ZrTi$_3$Si$_4$ (space group Pm) (+1% biaxial strain in the (100) plane) was studied in DFT (PBEsol), where its calculated E$_{gap}$ equals 0.00 eV.
ZrSiC$_2$ (space group P6$_3$mc) was studied in DFT (PBE), where its conduction-band effective mass equals 0.49 m0.
Within PBE+D3(BJ), W$_4$Se$_7$Te (space group P3m1) (+3% biaxial strain in the (0001) plane) is found to have an a-axis lattice constant of 3.406 Å, a lattice parameter c of 25.53 Å, a density of 9.166 g/cm³, a mean nearest-neighbour (NN) spacing of 2.573 Å, a distance from tungsten to the closest atom in its first coordination shell of 2.552 Å and a largest W–ligand distance in the first coordination shell of 2.718 Å.
Within DFT (PBEsol), CoFe (space group Pm-3m) is found to have a net spin moment of 2.21 Bohr magnetons per atom. Experimentally, CoFe (Pm-3m) has a saturation moment per atom of 2.35 μB (CsCl type (B2), atomically ordered).
NbMo$_2$ (space group I4/mmm) was studied in SevenNet-0 (machine-learned potential) (remark: without LO-TO splitting), where its highest optical phonon frequency at Γ equals 190 cm⁻¹.
Within PET-OMat-S+D3(BJ) (machine-learned potential), Ga$_8$TeSe$_7$ (space group P3m1) (remark: without LO-TO splitting) is found to have a highest optical phonon frequency at Γ of 295 cm⁻¹.
Within DFT (LDA), 3R-TaS$_2$ is found to have a bulk modulus K of 66 GPa.
EuYN$_2$ (space group P-6m2) (at 5 GPa) was studied in MACE-MPA-0 (machine-learned potential), where its cell volume per atom equals 17.5 Å^3/atom.
CaMnC$_2$O$_6$ (space group R-3) (on the lattice of CaMgC2O6) was studied in mBJ, where its maximum atom-resolved spin moment equals 4.571 μB.
Sr$_2$InSbO$_6$ (space group P4/mmm) (on the lattice of Ba2InSbO6) was studied in DFT (r2SCAN), where its calculated E$_{gap}$ equals 0.40 eV. Experimentally, unstrained Sr2InSbO6 (P21/c) has a band gap of 4.2 eV (powder, diffuse reflectance).
Cu$_3$In (space group Pm-3m) (on the lattice of Cu3Ge) was studied in DFT (PBEsol), where its DOS within ~0.2 eV of E$_F$ equals 0.261 states/eV per atom, its mean carrier speed at the Fermi energy equals 12.34 10⁵ m/s, its Hill shear modulus equals 60.99 GPa, its isotropic Young's modulus in the Voigt–Reuss–Hill (VRH) scheme equals 167.4 GPa, its c$_{11}$ equals 253.4 GPa and its c$_{12}$ equals 201.4 GPa.
Within DFT (PBEsol), LaAs$_2$ (space group Cmce) is found to have a cell volume per atom of 24.1 Å^3/atom. Experiment gives LaAs2 (Cc) a volume of 24.90 Å³/atom (295 K, diffraction).
Within DFT (PBEsol), Ag$_2$O$_3$ (space group Pn-3m) is found to have a DOS within ~0.2 eV of E$_F$ of 0.755 states/eV per atom.
Within PBE+D3(BJ), TaMoS$_3$Se (space group P3m1) (+2% biaxial strain in the (0001) plane) is found to have a DOS within ~0.2 eV of E$_F$ of 0.424 states/eV per atom, a strain energy per atom of 10.94 meV per atom and a mean in-plane stress (negative in compression) of 4.752 GPa.
Within SevenNet-l3i5 (machine-learned potential), Sc2InGaO6 (space group R3) is found to have a cell volume per atom of 11.8 Å^3/atom.
La$_2$ZnHfO$_6$ (space group Fm-3m) was studied in DFT (LDA), where its conduction-band effective mass equals 0.67 m0.
GaAlAsSb (space group P3m1) (at 1 GPa) was studied in DFT (PBE), where its cell volume per atom equals 26.4 Å^3/atom.
FePtNi6 (space group Fm-3m) (-4.5% uniaxial strain along [111]) was studied in DFT (PBEsol), where its DOS within ~0.2 eV of E$_F$ equals 1.118 states/eV per atom, its electron spin polarization in an energy window around E$_F$ equals -66.21 %, its maximum atom-resolved spin moment equals 2.943 μB, its strain energy per atom equals 27.72 meV per atom and its uniaxial stress σ (positive in tension) equals -17.79 GPa.
Within HSE06@PBE, AgBiO$_2$ (space group P6$_3$/mmc) is found to have a calculated minimum direct band gap of 2.750 eV.
2H-GaAs was studied in DFT (PBE), where its bulk modulus K equals 60 GPa. Measurements on GaAs (phase not stated) find a bulk modulus of 78.4 GPa (single crystal, 77.4 K, from single-crystal elastic constants).
GeSiN$_2$O (space group P2$_1$) (+3% biaxial strain in the (100) plane) was studied in DFT (PBE) (remark: doubtful), where its harmonic average of the effective mass of holes over crystal directions equals 5.545 m0.
Within DFT (LDA), NiAs-type NiSe (-1% biaxial strain in the (11-20) plane) is found to have a DOS within ~0.2 eV of E$_F$ of 0.605 states/eV per atom, a strain energy per atom of 1.740 meV per atom and a mean in-plane stress (negative in compression) of -1.796 GPa.
HfGeO$_4$ (space group P-4m2) (at 4 GPa) was studied in DFT (LDA), where its conduction-band effective mass equals 0.24 m0.
ZnInGaO$_4$ (space group Imma) was studied in DFT (PBE), where its density equals 6.182 g/cm³, its mean nearest-neighbour (NN) spacing equals 2.051 Å, its a-axis lattice constant equals 6.133 Å, its b-axis length equals 6.274 Å, its lattice parameter c equals 8.765 Å and its Zn-site bond length averaged over the 4 nearest neighbours equals 2.041 Å. Experiment gives ZnInGaO4 (amorphous) a density of 5.9 g/cm³ (film, X-ray reflectivity).